Calculated properties

Formula  Symmetry  Case  experimental value  Functional  Result
L10 CoPt  -  point defect Mn<sub>Pt</sub>, on 1 of 16 sublattice sites  -  DFT (r2SCAN)  unit-cell parameter a 2.670 Å; unit-cell parameter c 3.734 Å; average of the 12 shortest interatomic distances from the doping site 2.644 Å; atomic volume change ΔΩ/Ω<sub>0</sub> -0.270 %
BaNiO2  Cmcm, #63  -  a = 5.73, b = 9.2, c = 4.73 Å (diffraction, on the paper's own axes)  hybrid DFT (HSE06)  unit-cell parameter a 5.752 Å; length of lattice vector b 9.141 Å; unit-cell parameter c 4.791 Å
In<sub>3</sub>Ga<sub>3</sub>PAs<sub>5</sub>  Pm  point defect Sn<sub>In</sub> (next to 2 As and 2 P), on 1 of 6 sublattice sites  -  DFT (r2SCAN)  unit-cell parameter a 5.885 Å; length of lattice vector b 4.156 Å; unit-cell parameter c 12.46 Å; average of the 4 shortest interatomic distances from the doping site 2.640 Å; atomic volume change ΔΩ/Ω<sub>0</sub> 1.413 %
Y<sub>3</sub>Si<sub>4</sub>  Cmcm  point defect Ga<sub>Si</sub> (next to 2 Si), on 1 of 16 sublattice sites  -  DFT (PBEsol)  unit-cell parameter a 3.934 Å; length of lattice vector b 10.46 Å; unit-cell parameter c 13.56 Å; average of the 2 shortest interatomic distances from the doping site 2.477 Å; atomic volume change ΔΩ/Ω<sub>0</sub> 0.488 %
Na<sub>2</sub>NiO<sub>2</sub>  Immm  point defect Al<sub>Ni</sub>, 14.3% Al-doped, at a (100) biaxial strain of -0.5% (ordered structure's axes)  -  DFT (PBEsol)  unit-cell parameter a 2.863 Å; length of lattice vector b 4.542 Å; unit-cell parameter c 9.367 Å; average of the 4 shortest interatomic distances from the doping site 1.824 Å; atomic volume change ΔΩ/Ω<sub>0</sub> 0.867 %
Zr<sub>2</sub>WTiTe<sub>8</sub>  P-1  -  -  r2SCAN+rVV10  unit-cell parameter a 6.578 Å; length of lattice vector b 7.617 Å; unit-cell parameter c 7.756 Å
YRuCu  C2/m  point defect Ti<sub>Y</sub>, on 1 of 12 sublattice sites  -  DFT (r2SCAN)  unit-cell parameter a 9.251 Å; length of lattice vector b 5.148 Å; unit-cell parameter c 5.021 Å; average of the 16 shortest interatomic distances from the doping site 3.040 Å; atomic volume change ΔΩ/Ω<sub>0</sub> -1.388 %
Heusler MnFe<sub>2</sub>Si  -  point defect Ti<sub>Fe</sub>, on 1 of 16 sublattice sites  -  DFT (PBEsol)  unit-cell parameter a 5.554 Å; average of the 8 shortest interatomic distances from the doping site 2.477 Å; atomic volume change ΔΩ/Ω<sub>0</sub> 1.883 %